Simulation summary

- TiO2-OI [Pbca]: r2SCANh average volume per atom 9.5 A^3/atom [measured: volume 10.72 Å³/atom (diffraction)]
- cubic CaYbSi [F-43m, no. 216]: r2SCAN+rVV10 average volume per atom 29.0 A^3/atom
- rhombohedral NaC₅AsO [R3m, no. 160]: r2SCAN+rVV10 average volume per atom 18.3 A^3/atom
- SnGeO4 [Cmmm], no spin: r2SCAN+U average volume per atom 10.7 A^3/atom
- SrLa2Nb2WO12 [C2/c]: r2SCAN meta-GGA average volume per atom 14.3 A^3/atom
- Sc4As3 [I-43d]: r2SCAN meta-GGA average volume per atom 19.6 A^3/atom
- rhombohedral V₅Ga₂C₃ [R-3m, no. 166]: r2SCAN meta-GGA average volume per atom 11.2 A^3/atom
- tetragonal PbTeO₃: r2SCAN meta-GGA average volume per atom 17.7 A^3/atom [measured: PbTeO3 (C2/c): volume 17.46 Å³/atom (295 K, diffraction)]